Crystal, Symmetry, Case, Method, Theoretical bandgap [eV], experiment
AlCu2O4Sc, "P-3m1, No. 164", -, r2SCAN0, 4.48, -
Mg2GaAl3O8, C2/m, -1.6% biaxial strain in the (100) plane, DFT-r2SCAN, 4.68, -
2H-tungsten(IV) selenide, -, -, GW (G₀W₀@PBE), 1.35, band gap = 1.2 eV (layer-type)
rutile titania, "P4_2/mnm, No. 136", -1% [001] uniaxial strain, HSEsol, 3.30, "unstrained TiO2 (rutile, P42/mnm): band gap = 3.0 eV"
InGaAl4N6, P3m1, +2.4% biaxial strain in the (11-20) plane, mBJ, 1.96, -
NiSi2, Fm-3m, -, RPBE+SOC, 0.00, -
GaIn2Sb3, "Imm2, No. 44", +1.6% [010] uniaxial strain, DFT-PBE, 0.00, -
NaBiHf2O6, P4/mmm, at 10 GPa, PBE0@PBE, 4.39, -
YLuTa2O8, C2, -1.2% biaxial strain in the (001) plane, DFT-PBE, 3.97, -
GeO4Si, "P2_1, No. 4", "(001) plane strained biaxially by +1.5%, remaining dimensions unchanged", HSE06@PBE, 5.85, -
SSeW, "P-6m2, No. 187", ε_biax = -2.4% in the (0001) plane, HSE06@PBE, 1.02, "SSeW (P3m1): optical gap = 1.84 eV (film, 1 layer, photoluminescence band centre)"
CoNi4Si10, "Immm, No. 71", ε_biax = -1.2% in the (001) plane, DFT-PBEsol, 0.00, -